DFT results

formula & symmetry & case & measured & functional & remark & result \\
\hline
ZrCu2Ni2In & P-4m2 & - & - & PET-OMat-S (machine-learned potential) & - & G_VRH 57.98 GPa; Hill-averaged Young's modulus 152.5 GPa; elastic stiffness c11 224.6 GPa; elastic stiffness c12 79.70 GPa; elastic stiffness c13 108.3 GPa; elastic stiffness c33 195.9 GPa \\
GeIBr2 & C2/m & at 1 GPa & - & MGGAC & - & hole effective mass (harmonic mean over directions) 2.079 m₀ \\
Tl2IrBr5 & P4/mmm & - & - & MACE-MPA-0 (machine-learned potential) & - & lowest zone-center optical phonon frequency (negative if imaginary) -53.50 cm-1 \\
Na2InGaSe4 & Amm2 & - & - & sX-LDA & - & theoretical direct gap E_g,dir 1.350 eV \\
β-uranium(V,VI) oxide & - & - & - & BEEF-vdW & - & highest spin moment of any atom 0.854 μ_B \\
CsMg2Zn2Bi3 & R-3m & - & - & TASK & - & theoretical direct gap E_g,dir 0.416 eV \\
Rb2CdGeO4 & I-4 & - & - & DD-RSH-CAM & - & theoretical E_gap 5.82 eV \\
ScAu3O6 & P-1 & - & - & SCAN+rVV10 & - & V/N 13.2 Å^3/atom \\
La9Co2NiBi3 & P-3m1 & +1.2% uniaxial strain along [1-100] & - & r²SCAN & - & average Poisson strain -0.288 % \\
TiRuFeAl & F-43m & - & - & SCAN+rVV10 & - & V/N 13.0 Å^3/atom \\
Ca3Bi3As2PS3 & Cm & - & - & PET-MAD-S 1.6 (machine-learned potential) & - & formation energy -1.07 eV/atom \\
Ag5F4I & I4/m & on the lattice of Ag5F4Br & - & r²SCAN & - & E_onset (α = 10 μm⁻¹) 2.817 eV; reflectivity at 589 nm 18.55 %; index of refraction at 589 nm 2.509; optical extinction coefficient at a wavelength of 589 nm 0.087; index of refraction at 193 nm 1.600; optical extinction coefficient at a wavelength of 193 nm 0.917 \\
AgZrNO & P4/mmm & at 10 GPa & - & HSEsol & - & density of states N(E) averaged over approximately E_F ± 0.2 eV 0.171 states/eV per atom; mean carrier speed at the Fermi energy 7.975 10⁵ m/s \\
Sr3As2O4Te2 & R-3m & - & - & HSE06+D3(BJ) & doubtful: it includes the strain energy of another functional's geometry & formation energy -1.60 eV/atom \\
Cu3Ag6In2 & C2/m & - & - & MACE-MPA-0 (machine-learned potential) & - & K_0 82 GPa \\
TiRuCoAl & Pmmm & - & - & HSE06 & - & lowest zone-center optical phonon frequency (negative if imaginary) 220.8 cm-1 \\
ThSF2 & Pmmn & - & - & PBEsol & - & formation energy -3.37 eV/atom \\
TaZrC2 & C2/m & - & - & LAK & doubtful: it includes the strain energy of another functional's geometry & formation energy -0.84 eV/atom \\
ordered Cd0.125Zn0.875S0.875Se0.125 & P3m1 & - & - & B3PW91 & - & theoretical direct gap E_g,dir 2.165 eV; median optical excitation energy 7.537 eV \\
ZnGa2S2TeSe & P1 & - & - & LAK & doubtful: it includes the strain energy of another functional's geometry & formation energy -0.79 eV/atom \\
BaNiC2O6 & R-3m & - & - & r²SCAN & not the ground state & net magnetization 0.20 μB/atom \\
Ba2CaSe2F2 & P-4m2 & - & - & PBEsol & - & static dielectric constant 10.6 \\
BaCa2CuSnSiO8 & P3 & - & - & MACE-MPA-0 (machine-learned potential) & - & lowest zone-center optical phonon frequency (negative if imaginary) -64.73 cm-1 \\
Ba2ZnS3 & Pnma & +1.6% biaxial strain in the (001) plane & unstrained Ba2ZnS3 (Pnma): volume = 26.74 Å³/atom (diffraction) & PET-OMat-S+D3(BJ) (machine-learned potential) & - & V/N 26.9 Å^3/atom \\
V6Rh7Al16 & I4/mmm & - & - & PBE & - & formation energy -0.56 eV/atom \\
TaFeNi2 & P4/mmm & - & - & r2SCAN+rVV10 & - & formation energy -0.13 eV/atom \\
Cs4CrTe4 & I-42m & - & - & PBEsol & - & hole effective mass (harmonic mean over directions) 2.534 m₀; highest spin moment of any atom 2.207 μ_B; magnetocrystalline anisotropy energy (MAE, easy axis positive) 0.007 meV/atom; volumetric magnetocrystalline anisotropy K_mc (positive for easy axis, negative for easy plane) 0.025 MJ/m³; M_orb for the most magnetic atomic species -0.006 μ_B \\
RbLi2AsCl6 & R-3 & - & - & PBEsol & - & K_0 16 GPa \\
ZrV2SnSe8 & P-3m1 & no spin & - & rev-vdW-DF2 & - & unit-cell parameter a 3.596 Å; c lattice constant 24.09 Å; theoretical density 5.806 g/cm3; average nearest-neighbor distance ⟨d_NN⟩ 2.608 Å \\
ThCuPO & P4/nmm & +2% biaxial strain in the (110) plane & - & r2SCAN+SOC & - & density of states N(E) averaged over approximately E_F ± 0.2 eV 0.034 states/eV per atom \\
Ti3VSe3Te5 & P3m1 & - & - & HSE06 & doubtful: it includes the strain energy of another functional's geometry & formation energy -0.82 eV/atom \\
ordered Ba0.25Sr0.5Ca0.25Hf0.5Ti0.5O3 & R3m & - & - & r²SCAN & - & V/N 13.1 Å^3/atom \\